compound; space group; case; functional; remark; result; observed
HfO2; Pca21; -4.5% uniaxial strain along [001], other dimensions held; r2SCAN0; -; computed E_g 7.35 eV; HfO2 (phase not stated): band gap 6.0 eV (gate dielectric)
ZnCdTe2; Pmc21; -; DFT (PBEsol); -; max. Γ phonon freq. (computed cell) 180.3 cm⁻¹; -
GeO2; Pnma; -; hybrid DFT (HSE06); -; computed min. direct gap 4.617 eV; GeO2 (rutile, P42/mnm): band gap 4.68 eV
NbVTa2; No. 225; -; DFT (PBEsol); -; computed E_g 0.00 eV; -
AgGaSe2; R-3m; -; DFT (r2SCAN); -; "ρ_calc 6.856 g/cm³; mean NN distance 2.680 Å; unit-cell parameter a 3.774 Å; c-axis lattice parameter 19.77 Å; ⟨d⟩ from the Ga site to its 6 NNs 2.624 Å"; AgGaSe2 (chalcopyrite, I-42d): density 5.84 g/cm³ (X-ray)
Cu2Al3; No. 164; shear strain of +3.6% between the [11-20] and [0001] directions; r2SCAN+D3(BJ); -; computed E_g 0.00 eV; -
V6Mn4CoPd; I4/mmm; -; DFT (r2SCAN); doubtful; "unit-cell parameter a 4.222 Å; c-axis lattice parameter 18.21 Å; ρ_calc 7.068 g/cm³; mean NN distance 2.591 Å"; -
Sc4As3S; No. 65; -; DFT (r2SCAN); -; atomic volume 19.8 Å³/atom; -
kesterite Cu2ZnGeS4; -; +2% biaxial strain parallel to (100); r2SCAN+rVV10; -; computed E_g 0.98 eV; unstrained Cu2ZnGeS4 (I-4): band gap 2.25 eV (single crystal, spectroscopic ellipsometry at room temperature)
RbLiF2; Cmcm; -; hybrid DFT (HSE06); -; "computed min. direct gap 8.596 eV; G_Hill 20.55 GPa; modulus of elasticity (Hill average) 51.97 GPa; Poisson's ratio (Hill) 0.265; aggregate compressional wave velocity V_P 4.293 km/s; polycrystalline transverse sound velocity 2.429 km/s"; -
Sn3As2P; No. 12; -; SCAN+rVV10; -; atomic volume 27.2 Å³/atom; -
Cu5Pb; No. 155; -; hybrid DFT (HSE06); -; atomic volume 14.3 Å³/atom; -
YNbN2; P63/mmc; +4.5% biaxial strain in the (0001) plane; HISS; without LO-TO splitting; top zone-centre optical mode 686 cm⁻¹; -
ordered Sr0.75Ca1.25As; No. 5; -; DFT (r2SCAN); -; atomic volume 29.5 Å³/atom; -
CaTlSbBr2Cl4; C2; +3% uniaxial strain along [001], other dimensions held; hybrid DFT (HSE06); -; computed min. direct gap 3.932 eV; -
NaMnSe2; No. 119; -; PET-OMat-S (machine-learned potential); without LO-TO splitting; top zone-centre optical mode 261 cm⁻¹; -
ordered Hf2Te0.25Se0.25S0.5; No. 44; -; SG4; -; ΔH_f -0.88 eV atom⁻¹; -
Cu3TaS2Te2; No. 35; under an applied pressure of 2 GPa; DFT (PBEsol); without LO-TO splitting; top zone-centre optical mode 402 cm⁻¹; -
L12 Mn3Ge; Pm-3m; -; DFT (r2SCAN); -; atomic volume 13.5 Å³/atom; -
Sc2Co3Al; R-3m; -; PET-OMat-S (machine-learned potential); without LO-TO splitting; top zone-centre optical mode 430 cm⁻¹; -
LiKHgTe; F-43m; -; DFT (PBEsol); -; orientationally averaged effective hole mass (harmonic average) 0.361 mₑ; -
TiTaCr4; No. 216; -; revTPSS; -; ΔH_f -0.11 eV atom⁻¹; -
In4NSb3; Amm2; -; HSE12+SOC; -; computed E_g 0.00 eV; -
GaNbO4; Cmcm; -; MACE-MPA-0 (machine-learned potential); -; lowest optical-branch frequency at the BZ center (negative for an imaginary mode) 116.5 cm⁻¹; -
Ti4Mo; No. 12; -; DFT (r2SCAN); -; "ρ_calc 5.714 g/cm³; mean NN distance 2.622 Å; unit-cell parameter a 13.15 Å; lattice parameter b 4.515 Å; c-axis lattice parameter 2.872 Å; conventional unit cell angle β 101.5 deg"; -
B3As2Sb; No. 44; -; PET-MAD-S 1.6 (machine-learned potential); -; "average lattice thermal conductivity at room temperature 237.0 W/m·K; mean κ_lat of the monoisotopic crystal at room temperature 283.9 W/m·K"; -
Ta2V3N5; No. 187; -; PBEsol+DMFT; -; "long-time d-shell moment in the paramagnet (maximum over sites) 0.034 μ_B; largest equal-time local magnetic moment of any d shell 1.676 μ_B; m*/m_band 1.174"; -
ScRhAu2; No. 123; under uniaxial strain of -1.5% in the [110] direction; hybrid DFT (HSE06); -; atomic volume 16.4 Å³/atom; -
β-Y2Si2O7; -; -; DFT (r2SCAN); -; atomic volume 13.0 Å³/atom; volume 12.92 Å³/atom (280 K, diffraction)
ZrTe2; R-3m; -0.5% biaxial strain in the (0001) plane; BEEF-vdW; -; lowest optical-branch frequency at the BZ center (negative for an imaginary mode) 94.25 cm⁻¹; -
VIr3; No. 221; -; DFT (PBEsol); -; ΔH_f -0.49 eV atom⁻¹; -
LiY2AuO2Te2; P-4m2; -; PET-OMat-S (machine-learned potential); -; atomic volume 20.2 Å³/atom; -